Simulation summary

PBEsol predicts that RuIr (Pmmn, #59) has a cell volume per atom of 13.7 Å3/atom.
rVV10 gives Ti2S3Se (P-3m1, #164) a compression modulus of 40 GPa.
PET-OMat-S (machine-learned potential) predicts that AlTa2C (R3m, #160) has an arithmetic mean of the Voigt and Reuss shear moduli of 111.4 GPa, a polycrystalline Young's modulus (Hill) of 279.2 GPa, a second-order elastic constant C11 of 332.8 GPa, a second-order elastic constant C12 of 106.9 GPa, a second-order elastic constant C13 of 128.8 GPa and a second-order elastic constant C33 of 300.5 GPa. In the lab, AlTa2C (211 MAX phase, P63/mmc) shows a Young's modulus of 292 GPa. In the lab, AlTa2C (P63/mmc) shows a shear modulus of 121 GPa (polycrystal, experiment).
r2SCAN gives GaCu2AsSe4 (I-42m, #121) a unit-cell edge length a of 5.711 Å, a lattice parameter c of 11.32 Å, a calculated density of 5.286 g cm⁻³ and a mean NN distance of 2.437 Å.
HSE06 predicts that Al5CuRh4 (P-6m2, #187) has a min. optical phonon freq. at Γ (imag. as negative) of 54.82 cm-1.
PBEsol predicts that ZnCuY4 (P4/mmm, #123) (lattice parameters set to Y4AgZn values) has a calculated E_g of 0.00 eV.
HSEsol+SOC gives Ga3InP3Sb (P3m1, #156) (remark: doubtful: so small a gap may close between the k-points) a calculated E_g of 0.10 eV.
MACE-MPA-0+D3(BJ) (machine-learned potential) predicts that CdAlSbSe (R3m) (-2% biaxial strain in the (0001) plane) (remark: without LO-TO splitting) has a maximum zone-center phonon frequency (no LO-TO splitting) of 335 cm-1.
HSE06 gives InFe2Ta (Fm-3m, #225) a compression modulus of 223 GPa.
r2SCAN gives HgCdZn2S3Se (Pm, #6) (biaxial ε_∥ = -1.2%, (001) plane) (remark: without LO-TO splitting) a maximum zone-center phonon frequency (no LO-TO splitting) of 320 cm-1.
r2SCAN gives Au2ThK2Te4 (C2/m, #12) (remark: without LO-TO splitting) a maximum zone-center phonon frequency (no LO-TO splitting) of 149 cm-1.
LDA gives Au2Nb2Ta3Hf (I4mm, #107) a calculated E_g of 0.00 eV.